Computed values

compound  symmetry  expt.  functional  remark  result
Si3SnC2  P321  -  GGA-PBEsol  doubtful  average ε_∞ 15.57; n_∞ (orientational average) 3.946
chalcopyrite AgGaS2  -  electronic permittivity 5.7 (optical reflectivity), refractive index 2.4 (chalcopyrite)  GGA-PBEsol  doubtful  average ε_∞ 7.514; n_∞ (orientational average) 2.741
SnSi2GeO8  #5  -  GGA-PBEsol  -  average ε_∞ 2.714; n_∞ (orientational average) 1.647
NaNbO3  #15  -  GGA-PBEsol  -  average ε_∞ 3.885; n_∞ (orientational average) 1.971
Na2LiN3O6  #44  -  GGA-PBEsol  -  average ε_∞ 2.420; n_∞ (orientational average) 1.556
Ge3Sn3N8  C2  -  r²SCAN  doubtful  average ε_∞ 6.285
Cs4F2ICl  P4/m  -  PBE+D4  -  average ε_∞ 2.759; n_∞ (orientational average) 1.661; optical birefringence (extraordinary minus ordinary) 0.054
Sc3AlIn2N6  Pmm2  -  GGA-PBEsol  doubtful  average ε_∞ 9.077; n_∞ (orientational average) 3.013
Ca2ZnN2  #139  -  r²SCAN  -  average ε_∞ 5.734; n_∞ (orientational average) 2.395
MgZnIn4S8  #216  -  GGA-PBE  -  average ε_∞ 6.818; n_∞ (orientational average) 2.611; optical birefringence (extraordinary minus ordinary) 0.000
SiGeO4  #20  -  GGA-PBE  -  average ε_∞ 2.534; n_∞ (orientational average) 1.592
Al3GaP3As  #8  -  GGA-PBEsol  -  average ε_∞ 9.207; n_∞ (orientational average) 3.034
Si2COS  #9  -  GGA-PBEsol  -  average ε_∞ 5.321; n_∞ (orientational average) 2.307
Si2SeS3  #8  -  PBE+D3(BJ)  -  average ε_∞ 4.528; n_∞ (orientational average) 2.128
Na3LiBr3Cl  #160  -  GGA-PBE  -  average ε_∞ 2.346; n_∞ (orientational average) 1.532; optical birefringence (extraordinary minus ordinary) -0.001
CsAlSO  #74  -  GGA-PBE  -  average ε_∞ 3.551; n_∞ (orientational average) 1.885